Calculated properties

HSE06@PBE predicts that the (110) face of cubic BN (12.8 Å thin film) has a calculated E_g (direct) of 4.610 eV. As measured, BN (hexagonal (layered), P63/mmc) has a smallest direct gap of 6.42 eV (film, 300 K, photocurrent excitation spectroscopy).
PBE gives a La-on-Ca substitution in α-CaF2 (substituted fraction x = 1/8) a net spin magnetisation per cell of 0.926 μB and a maximum local spin moment of 0.240 μB.
HSE06 gives the (11-20) face of aluminum nitride (AlN) (9.4 Å thin film) an electron affinity of 2.51 eV. Experiment gives AlN (P63mc) an electron affinity of 1.9 eV.
SCC-DFTB+LJ (tight binding) predicts that a neutral C vacancy in 3R graphite (C) (relative to the pure elements, supercell of 32 atoms) (remark: doubtful: it includes the strain energy of another functional's geometry) has a defect formation enthalpy ΔH_f of 8.30 eV. As measured, C (graphite, P63/mmc) has a vacancy formation energy of 7 eV.
PET-OMat-S (machine-learned potential) predicts that the (11-20) surface of Ni2AsBi (space group P-6m2) (7.6 Å film) has a surface formation energy of 0.75 J m-2.
PBEsol predicts that the (110) face of tetragonal yttrium scandium indium nitride (YScInN3) (space group I4mm) (4.7 Å thin film) (remark: doubtful: it includes the strain energy of another functional's geometry) has a surface formation energy of 1.04 J m-2.
PBE gives a free-standing 2D crystal of Si3C5 an ionisation energy of 4.88 eV.
PET-OMAD-S (machine-learned potential) predicts that cubic W-Al compound WAl12 (space group Im-3) has an average volume per atom of 16.5 A^3/atom.
HSE06+D4 gives tetragonal lithium copper oxide (LiCuO) (space group I4/mmm) a calculated band gap E_g of 2.23 eV.
LDA gives a sheet of Sb2Te2S a ΔE_mix vs. isostructural 2D Sb2Te3 and 2D Sb2S3 of 21.75 meV per atom.
r²SCAN+D3(BJ) gives a free-standing 2D crystal of monoclinic ordered In0.75Ga0.25Te (space group Pm) (1L) an electron effective mass m* of 0.21 m_0.
PBE gives the (001) face of monoclinic chromium manganese aluminum antimonide (CrMnAlSb) (space group P21) (5.0 Å thin film) a net spin moment of 1.66 Bohr magnetons per atom.